1. sodium silver gold sulfide NaAg2AuS2 (C2/m, monoclinic): BLYP volume 28.1 Å³/atom
2. Y2Fe2CSi2 (C2/m, monoclinic), under 6 GPa pressure: DFT (LDA) volume 14.0 Å³/atom
3. zinc-blende CdS: DFT-r2SCAN volume 25.4 Å³/atom; vs experiment: volume 24.81 Å³/atom (diffraction)
4. rubidium rhodium telluride RbRhTe2 (R3m, rhombohedral): MS1 volume 29.6 Å³/atom
5. iridium palladium nickel silicide IrPdNi2Si2 (P4mm, tetragonal): DFT (LDA) volume 12.0 Å³/atom
6. zinc vanadium oxide ZnVO3 (Cmcm, orthorhombic): DFT-PBEsol volume 13.8 Å³/atom
7. scandium gallium aluminum nitride ScGa2AlN4 (P3m1, trigonal), -1.5% equibiaxial strain in (0001): OFR2 volume 11.6 Å³/atom
8. wolframite-type NiMoO4 (P2/c), -1% biaxial strain in the (010) plane: DFT-PBEsol (remark: not the ground state) volume 10.1 Å³/atom
9. ScCuOS (P4/nmm, tetragonal): SCAN+rVV10 volume 13.4 Å³/atom
10. TaSi2C3 (Imm2, orthorhombic): DFT-PBEsol volume 11.5 Å³/atom
11. rhombohedral BN, under 2 GPa pressure: GFN1-xTB (tight binding) volume 8.4 Å³/atom; vs experiment: BN (F-43m) at ambient pressure: volume 5.91 Å³/atom (diffraction)
12. Ti-Ir-Mg-Al compound TiIrMgAl (F-43m, cubic): vdW-DF-cx volume 15.0 Å³/atom
13. Ag-Au-Al compound Ag3AuAl4 (P4/mmm, tetragonal): DFT-r2SCAN volume 16.4 Å³/atom
14. Ga3Al2N4P (R3m, rhombohedral), -1% equibiaxial strain in (10-10): r2SCAN+D3(BJ) volume 12.2 Å³/atom
15. calcium cobalt carbide Ca3CoC4 (C2/m, monoclinic): mBEEF volume 15.7 Å³/atom
16. Cs2SiCl6 (Fm-3m): DFT-PBEsol volume 28.9 Å³/atom